First-principles data

formula  theory  remark  formation energy per atom [eV per atom]  experimental value
enargite (Cu3AsS4)  DFT (LDA)  doubtful: it includes the strain energy of another functional's geometry  -0.31  formation enthalpy -172.2 kJ/mol (powder, 298 K, EMF)